WFe2Pt (I-4m2); HSEsol; net magnetic moment μ: 0.98 μB/atom
rhombohedral Pb2ZnFeO6 (R3), +3% uniaxial strain along [0001]; GGA-PBEsol; net magnetic moment μ: 0.41 μB/atom
tetragonal FeCuSb (P4/nmm); HSE; net magnetic moment μ: 0.89 μB/atom; vs expt.: saturation moment per atom = 0.5667 μB (polycrystal, 2 K, SQUID magnetometry)
RuPd3Ge2Si2 (P4mm), +1.5% biaxial strain in the (001) plane, other dimensions held; GGA-PBEsol; net magnetic moment μ: 0.06 μB/atom
K2FeSe2O6 (R-3m); r²SCAN; net magnetic moment μ: 0.36 μB/atom
cubic AlHgCoRh (F-43m); HSE; net magnetic moment μ: 0.38 μB/atom
L10 PtCo (P4/mmm), +4.5% biaxial strain in the (001) plane, other dimensions held; OFR2; net magnetic moment μ: 1.20 μB/atom; vs expt.: unstrained PtCo (P4/mmm): net moment = 1.2 μB/atom
rhombohedral Ni3CoFe (R3m), at 4 GPa; BEEF-vdW; net magnetic moment μ: 1.21 μB/atom
trigonal CuCa2BaSi2O8 (P-3m1); MGGAC; net magnetic moment μ: 0.07 μB/atom
L10 NiCo, started as Cmmm; GGA-PBEsol; net magnetic moment μ: 1.16 μB/atom; vs expt.: NiCo (Fm-3m): saturation moment per atom = 1.2 μB (extrapolated to 0 K and infinite field, magnetic induction)
monoclinic ZrCrN2 (C2/m), spins up-up-down; WC; net magnetic moment μ: 0.21 μB/atom
Au2Cu2O3 (I41/amd); r²SCAN (remark: doubtful); net magnetic moment μ: 0.28 μB/atom